Simulation summary

## cubic double perovskite MoCaBa2O6, at 3 GPa
MACE-MPA-0 (machine-learned potential) results
volume: 14.9 Å^3/atom
experiment: MoCaBa2O6 (Fm-3m) at ambient pressure: volume 14.71 Å³/atom (diffraction)

## TaZrCN in No. 123
HSE results
theoretical band gap Eg: 0.00 eV

## Zr8N5 in No. 115
PET-OMat-S (machine-learned potential) results
formation energy from the elements: -1.44 eV/atom

## MoRu2Al in Fm-3m
GGA-PBE results
bulk modulus: 244 GPa

## Al8P3NAs4 in R3m
MACE-MPA-0 (machine-learned potential) results
remark: without LO-TO splitting
highest Γ-point phonon frequency: 450 cm^-1

## bismuth iron oxide in No. 161, without spin polarization
HSE results
theoretical band gap Eg: 0.00 eV

## NiFeMn2 in No. 99, [100] axis strained uniaxially by +4.5%
MEAM (force field) results
E_strain: 9.372 meV/atom
axial stress under uniaxial loading (tensile positive): 5.056 GPa

## In2Ca in No. 194
GGA-PBE results
density of states N(E) averaged over approximately EF ± 0.2 eV: 0.167 states/eV per atom

## Nb2VN3 in P-3m1, at 6 GPa
GGA-PBEsol results
density of states N(E) averaged over approximately EF ± 0.2 eV: 0.584 states/eV per atom

## AlYBN3 in No. 63
LDA results
theoretical band gap Eg: 0.51 eV

## TiWSi2 in No. 26, [001] axis strained uniaxially by -1%
GGA-PBEsol results
longest center-to-vertex distance in the W coordination polyhedron: 2.584 angstrom
⟨ε⊥⟩: 0.341 %

## ordered Cd0.5Zn0.5Se0.5Te0.5 in No. 160, [1-100] axis strained uniaxially by +1%
GGA-PBEsol results
theoretical band gap Eg: 0.61 eV

## ordered PbHf0.5Ti0.5O3 in No. 87
GGA-PBE results
theoretical band gap Eg: 2.17 eV

## Mg2AuCd in Fm-3m
SevenNet-0 (machine-learned potential) results
volume: 19.3 Å^3/atom

## ReMoW2Se8 in No. 6, [100] axis strained uniaxially by -2.4%
PBE+D3(BJ) results
volume: 20.0 Å^3/atom

## titanium(IV) oxide in No. 152
GGA-PBE results
static relative permittivity: 8.5
experiment: TiO2 (phase not stated): static permittivity 100 (typical value)

## Pt3Ni4Ge3Si in P3m1, +1.6% biaxial strain in the (0001) plane
GGA-PBEsol results
volume: 14.0 Å^3/atom

## Ca4CBr4 in I4/mmm
r²SCAN results
remark: doubtful
hole conductivity effective mass (directional harmonic mean): 0.528 m_0

## In3GaPSb3 in Pmm2, +1.2% uniaxial strain along [001]
GGA-PBE results
volume: 32.3 Å^3/atom

## Cu2NF in No. 115
GGA-PBE results
density of states N(E) averaged over approximately EF ± 0.2 eV: 0.309 states/eV per atom
average electron speed at the Fermi level: 3.676 10⁵ m/s

## B4N3As in P-6m2
rev-vdW-DF2 results
volume: 11.4 Å^3/atom

## lead sulphide in No. 225, at the lattice parameters of PbSe
r2SCAN+rVV10 results
bulk modulus: 39 GPa
experiment: unstrained PbS (cubic, Fm-3m): bulk modulus 62 GPa (polycrystal, 293 K)

## 1T-titanium(IV) selenide in No. 164, at 1.5 GPa
LDA results
density of states N(E) averaged over approximately EF ± 0.2 eV: 0.320 states/eV per atom
average electron speed at the Fermi level: 4.703 10⁵ m/s

## Al3SbAs2 in No. 156, biaxially strained by -1.5% in the (0001) plane
GGA-PBE results
remark: without LO-TO splitting
highest Γ-point phonon frequency: 365 cm^-1